DFT results

According to HSE, gamma-TeO₂ (No. 19) (-2% uniaxial strain along [001]) has a calculated smallest direct gap of 4.520 eV, a median optical excitation energy of 8.214 eV, a strain energy per atom of 0.902 meV/atom and an axial stress under uniaxial loading (tensile positive) of -0.850 GPa. As measured, unstrained TeO2 (alpha-TeO2 (paratellurite), P41212) has a smallest direct gap of 3.79 eV (powder, diffuse reflectance spectroscopy).